compound & space group & system & method & volume [Å³/atom] & measured \\
\hline
Ga5Al2PAs6 & R3m, No. 160 & - & GFN1-xTB (tight binding) & 23 & - \\
cubic SrRuO3 & Pm-3m, No. 221 & - & GGA-PBEsol & 12 & SrRuO3 (Pnma): volume 12.08 Å³/atom (diffraction) \\
WMoS2Se2 & Pm, No. 6 & +1.5% uniaxial strain along [100] & PBE+D3(BJ) & 19 & - \\
Ga4AlBAs6 & Cm, No. 8 & - & MACE-MPA-0 (machine-learned potential) & 22 & - \\
CoNi3Si4 & Pm, No. 6 & +1.5% biaxial strain in the (010) plane & GFN1-xTB (tight binding) & 13 & - \\
InBPAs & R3m, No. 160 & - & r2SCAN+rVV10 & 18 & - \\
BaCaHfTiO6 & I-4, No. 82 & at 7.5 GPa & PET-OMAD-S+D3(BJ) (machine-learned potential) & 12 & - \\
Ta3Co2Ga6 & Pmmn, No. 59 & - & GGA-PBE & 15 & - \\
Ti6AlSiC4 & P-6m2, No. 187 & +3% biaxial strain in the (0001) plane & r2SCAN+D3(BJ)-ATM & 13 & - \\
AgCrS2 & R3m, No. 160 & +1% biaxial strain in the (0001) plane & GGA-PBEsol & 18 & unstrained AgCrS2 (R3m): volume 17.93 Å³/atom (4 K, diffraction) \\
stannite-type Cu2ZnSnS4 & - & -0.8% uniaxial strain along [001] & LDA & 19 & unstrained Cu2ZnSnS4 (I-4): volume 20.02 Å³/atom (293 K, diffraction) \\
ordered Sc0.6In0.4N & R-3m, No. 166 & -1.5% biaxial strain in the (0001) plane & PET-MAD-S 1.6 (machine-learned potential) & 12 & - \\